delafossite AgAlO2 [R-3m], +1.5% biaxial strain in the (10-10) plane by GW (G0W0 from HSE06) => calculated smallest direct gap 4.402 eV
Cs3AsS3 [R3m] by TASK => calculated smallest direct gap 3.624 eV
strontium hafnium vanadium oxide SrHfV2O8 [C2/m] by r2SCAN0 => calculated smallest direct gap 5.740 eV
Ca5Se4Te [I4/m], -3% equibiaxial strain in (001), other strain components zero by M06 => calculated smallest direct gap 4.090 eV
KInO2 [P-3m1] by MGGAC => calculated smallest direct gap 3.304 eV
PbHg4SeTe4 [R3m] by rSCAN (remark: doubtful: the gap is so narrow that the bands may be crossed or inverted) => calculated smallest direct gap 0.067 eV
GeSi7 [Cmm2], in the unit cell of SnSi7 by SCAN => calculated smallest direct gap 0.573 eV
SrCaAuP [F-43m] by hybrid DFT (HSE06) => calculated smallest direct gap 0.966 eV, hole mass (harmonic mean over directions) 0.152 m_e, shear modulus (Hill average) 26.20 GPa, Young's modulus (Hill average) 67.14 GPa, elastic constant C11 118.2 GPa, elastic constant C12 17.63 GPa
strontium gallium indium sulfide SrGaInS4 [P4/nbm] by hybrid DFT (HSE06) => calculated smallest direct gap 3.731 eV, hole mass (harmonic mean over directions) 0.919 m_e, shear modulus (Hill average) 19.45 GPa, Young's modulus (Hill average) 48.89 GPa, elastic constant C11 51.49 GPa, elastic constant C12 20.18 GPa
cesium beryllium arsenide CsBe4As3 [P4/mmm] by hybrid DFT (HSE06) => calculated smallest direct gap 1.399 eV
cesium zinc scandium fluoride CsZnScF6 [P312] by DFT (r2SCAN) => calculated smallest direct gap 6.288 eV
ScSi2TaO8 [I-4m2] by evGW0@PBEsol => calculated smallest direct gap 6.352 eV
BaMgOPo [P63mc], biaxial ε∥ = +1%, (0001) plane by hybrid DFT (HSE06) => calculated smallest direct gap 2.574 eV, energy relative to the unstrained cell 1.461 meV/atom, mean in-plane stress, positive in tension 0.822 GPa
potassium lanthanum thallium iodide KLaTl2I6 [R3] by SCAN => calculated smallest direct gap 3.470 eV
Sb2SSeTe [P21/m] by HSEsol => calculated smallest direct gap 0.611 eV
Cd5S3Se2 [Immm] by hybrid DFT (HSE06) (remark: doubtful) => calculated smallest direct gap 0.909 eV
Bi3SbO2S4 [Cm] by DFT (LDA) => calculated smallest direct gap 1.425 eV
Ba2Bi2O2S3 [C2/m], biaxial ε∥ = -0.75%, (100) plane by r2SCAN0 => calculated smallest direct gap 3.198 eV
rubidium silver zinc sulfide RbAgZnS2 [C2/c], in the unit cell of RbNaZnS2 by PBEsol+D3(BJ) => calculated smallest direct gap 1.066 eV [measured: unstrained RbAgZnS2 (alloy, I4/mmm): band gap = 2.05 eV (UV-vis diffuse reflectance)]
Zn5STe4 [R3m], [11-20], [0001] shear strain component = +3.38% by hybrid DFT (HSE06) => calculated smallest direct gap 1.450 eV, energy relative to the unstrained cell 2.155 meV/atom, shear stress 0.752 GPa
β-Ga2O3 [C2/m] by evGW0@r2SCAN => calculated smallest direct gap 4.753 eV [measured: smallest direct gap = 4.9 eV (β, ARPES)]
Pb4SSe2Te [R3m] by r2SCANh => calculated smallest direct gap 1.126 eV
CdHgSTe [Cm] by HSE12 => calculated smallest direct gap 0.911 eV, hole mass (harmonic mean over directions) 0.197 m_e
PN2Br5 [P1] by DD-RSH-CAM => calculated smallest direct gap 3.206 eV
CuBC4N4 [P-43m], biaxial ε∥ = -1.2%, (111) plane by hybrid DFT (HSE06) => calculated smallest direct gap 4.977 eV
CoAsO4 [C2/m], biaxial ε∥ = -1.2%, (100) plane by HSE06+D3(BJ) => calculated smallest direct gap 4.729 eV, energy relative to the unstrained cell 5.349 meV/atom, mean in-plane stress, positive in tension -7.245 GPa
scandium aluminum nitride Sc2AlN3 [P-3m1], biaxial ε∥ = +1.6%, (0001) plane by sX-LDA => calculated smallest direct gap 2.844 eV
bismuth selenide Bi2Se5 [Fdd2] by optB88-vdW => calculated smallest direct gap 0.387 eV
SrIn2PbCl6 [R3] by hybrid DFT (HSE06) => calculated smallest direct gap 4.358 eV
magnesium aluminum niobium oxide Mg2AlNbO6 [Fm-3m] by hybrid DFT (HSE06) => calculated smallest direct gap 3.157 eV
cadmium platinum tin oxide CdPtSn2O6 [Cmmm], uniaxial [001] strain of -0.75% by hybrid DFT (HSE06) (remark: doubtful) => calculated smallest direct gap 1.554 eV
Ga3AlPAs3 [Amm2], biaxial ε∥ = +1.5%, (001) plane by DFT (PBEsol) => calculated smallest direct gap 0.694 eV